{"formula": "wurtzite InP", "sg": "P63mc", "xc": "PBEsol", "hole eff. mass (directional harmonic avg.) [m_0]": 0.142, "measured": "InP (P63mc): hole mass = 0.25 m_e (nanostructure, in the basal plane, magneto-photoluminescence up to 29 T)"}
{"formula": "monoclinic ZrO2", "sg": "P21/c", "case": "+1.6% biaxial strain in the (010) plane, other dimensions held", "xc": "rev-vdW-DF2", "remark": "doubtful", "hole eff. mass (directional harmonic avg.) [m_0]": 2.551}